PBEsol predicts that Sn2Os [I4/mcm] (+1.5% uniaxial strain along [100]) has an average volume per atom of 19.6 A^3/atom.
PBEsol gives Ti3Mo4 [I4/mmm] a calculated E_gap of 0.00 eV.
PBEsol+SOC gives holmium digallide [Fd-3m] a DOS near E_F (about ±0.2 eV) of 1.662 states/eV per atom, a highest spin moment of any atom of 3.420 μ_B and a largest single-atom μ_orb (magnitude) of 3.797 μ_B. In the lab, HoGa2 (P6/mmm) shows an ordered moment of 9.5 μB (for Ho, 4.2 K).
r2SCAN predicts that SnAlPt2Ca [P4/nmm] has an a of 4.247 Å, a c-axis lattice parameter of 11.27 Å, a crystallographic density D_x of 9.411 g/cm^3, a ⟨d_NN⟩ of 2.728 Å, a shortest Ca–neighbor distance in the first coordination shell of 3.265 Å and a first-shell Ca bond distance (max.) of 3.660 Å.
PBEsol gives Cu5NiRh4 [P3m1] (+1% biaxial strain in the (0001) plane) a spin polarisation of the electronic states near the Fermi level of -13.14 %, a highest spin moment of any atom of 0.639 μ_B, a strain energy of 3.297 meV/atom and an average in-plane stress (tensile positive) of 4.008 GPa.
SevenNet-0 (machine-learned potential) predicts that Ca3RuFe2O9 [P4/mmm] has a K_0 of 135 GPa.
r2SCAN predicts that CuAu-I-type MnPt (+1.5% uniaxial strain along [100]) (remark: doubtful: the run may have ended in a false, metastable or unconverged electronic or spin state) has a DOS near E_F (about ±0.4 eV) of 0.352 states/eV per atom and a highest spin moment of any atom of 3.915 μ_B. When unstrained MnPt (P4/mmm) is measured, the ordered moment is 4.3 μB (powder, for Mn, 295 K, neutron diffraction).
PBEsol gives TiHfAsSb [P63mc] a DOS near E_F (about ±0.2 eV) of 0.667 states/eV per atom, a Hill-averaged shear modulus G_H of 51.52 GPa, a Young's modulus (Voigt–Reuss–Hill average) of 133.4 GPa, a single-crystal elastic constant C11 of 144.4 GPa, a single-crystal elastic constant C12 of 68.63 GPa and a single-crystal elastic constant C13 of 100.9 GPa.
PET-OMat-S (machine-learned potential) gives Sn2CuAuPd4 [Pmmm] (-4.5% biaxial strain in the (001) plane, other dimensions held) a lowest zone-center optical phonon frequency (negative if imaginary) of 66.49 cm^-1.
r2SCAN predicts that AuRhZr [I4mm] has a formation energy of -0.73 eV atom⁻¹.
MACE-MPA-0 (machine-learned potential) gives Pt2AgNiSi4 [Pm] an average volume per atom of 14.8 A^3/atom.
PBEsol gives Ca7Sb3O2 [I4/mmm] a DOS near E_F (about ±0.4 eV) of 0.417 states/eV per atom, a Hill-averaged shear modulus G_H of 28.87 GPa, a Young's modulus (Voigt–Reuss–Hill average) of 73.06 GPa, a single-crystal elastic constant C11 of 101.0 GPa, a single-crystal elastic constant C12 of 36.31 GPa and a single-crystal elastic constant C13 of 39.33 GPa.